Computed values

1. orthorhombic Zr4N3O [Cmmm]: GGA-PBEsol N(E) within ~0.2 eV of E_F 0.361 states/eV per atom
2. AlNi6Ga [P4/mmm]: GGA-PBEsol formation enthalpy -0.39 eV atom⁻¹
3. tetragonal Pb3GeSe4 [I4/mmm]: r2SCAN meta-GGA electron effective mass m* 0.17 m_e
4. trigonal Al5Ga3N7Sb [P3m1]: LAK (remark: doubtful: it includes the strain energy of another functional's geometry) formation enthalpy -0.98 eV atom⁻¹
5. hexagonal hafnium nitride (HfN) [P6_3/mmc], starting from the NiAs-type structure: MACE-MPA-0 (machine-learned potential) second-order elastic constant C44 92.00 GPa, total energy with respect to the P63/mmc structure 337.9 meV per atom, Poisson's ratio from the Hill-averaged bulk and shear moduli 0.293, longitudinal wave speed c_L in a polycrystal 5.629 km s⁻¹, aggregate shear-wave velocity V_S 3.048 km s⁻¹, θ_D from the mean sound velocity 442.6 K; vs observed: HfN (Fm-3m): Poisson's ratio = 0.28 (sound velocity), Debye temperature = 421 K (calorimetric)
6. Sc3Ni2Hg [P4/mmm]: HSE06 hybrid DFT cell volume per atom 17.6 Å3/atom
7. FeMnCo2Pt8 [P-31m], on the lattice of FeMnCo2Ni8: HSE06 hybrid DFT calculated bandgap 0.00 eV
8. Ga2Al2NP3 [Cm]: DD-RSH-CAM calculated bandgap 1.17 eV
9. orthorhombic tungsten platinum germanide (WPtGe) [Pnma]: PET-OMat-S (machine-learned potential) arithmetic mean of the Voigt and Reuss shear moduli 47.80 GPa, E_VRH 133.6 GPa, Poisson's ratio from the Hill-averaged bulk and shear moduli 0.398, longitudinal wave speed c_L in a polycrystal 4.188 km s⁻¹, aggregate shear-wave velocity V_S 1.727 km s⁻¹, θ_D from the mean sound velocity 232.9 K
10. orthorhombic intermetallic IrNi5 [Cmmm]: GGA-PBEsol crystal density 12.14 g/cm^3, avg. NN distance r_NN 2.478 Å, a 3.544 Å, unit-cell edge length b 10.55 Å, unit-cell edge length c 3.552 Å, mean bond length between the Ir site and its 12 nearest neighbours 2.512 Å
11. Sr2P2O2Se3 [C2/m]: r2SCAN meta-GGA directional harmonic mean hole mass ⟨1/m_h*⟩⁻¹ 0.268 m_e
12. NaAg3HfS4 [P-43m]: MACE-MPA-0 (machine-learned potential) (remark: without LO-TO splitting) ω_max(Γ) 356 cm^-1
13. cubic vanadium gallium fluoride (VGaF3) [Pm-3m], -1% (001) biaxial strain: r2SCAN0 cell volume per atom 13.7 Å3/atom
14. monoclinic CuBSSe [Cc]: GGA-PBEsol B_0 114 GPa
15. cubic intermetallic CrIr3 [Pm-3m]: r2SCAN+SOC calculated bandgap 0.00 eV
16. hexagonal intermetallic La2PdNiPb2 [P-6m2]: GGA-PBEsol second-order elastic constant C33 66.21 GPa, second-order elastic constant C44 40.77 GPa, Poisson's ratio from the Hill-averaged bulk and shear moduli 0.328, longitudinal wave speed c_L in a polycrystal 3.355 km s⁻¹, aggregate shear-wave velocity V_S 1.697 km s⁻¹, θ_D from the mean sound velocity 196.5 K
17. monoclinic cesium calcium zinc sulfide (Cs2CaZn2S4) [C2/m]: r2SCAN meta-GGA B_0 32 GPa
18. alpha-Ga2O3 [R-3c], +6.75% shear strain between [11-20] and [1-100]: GGA-PBEsol median of the energy distribution of optical transitions 9.355 eV, energy difference ΔE with respect to the unstrained lattice 14.30 meV per atom, τ_shear 6.917 GPa
19. tetragonal intermetallic V3Co2Pt [P4/mmm], keeping the V3Rh2Pt lattice: MS-PBEl N(E) within ~0.2 eV of E_F 1.168 states/eV per atom
20. orthorhombic intermetallic MgZr6Al [Cmmm], chemically ordered, Cmmm: r2SCAN meta-GGA N(E) within ~0.4 eV of E_F 0.838 states/eV per atom, E − E(P4/mmm ordering) -4.314 meV per atom
21. orthorhombic intermetallic TiCuNi3Al [Amm2]: MACE-MPA-0 (machine-learned potential) frequency of the lowest Γ-point optical mode (negative values denote imaginary frequencies) 26.39 cm^-1
22. ZnSc2GeN4 [I-42m], on the lattice of ZnGa2GeN4: PET-OMat-S (machine-learned potential) B_0 227 GPa
23. orthorhombic TiMg2SiN4 [Pmc2_1]: TM electron effective mass m* 2.71 m_e
24. trigonal cadmium zirconium nitride (CdZrN2) [P3m1], keeping the ZnZrN2 lattice: WC calculated bandgap 1.96 eV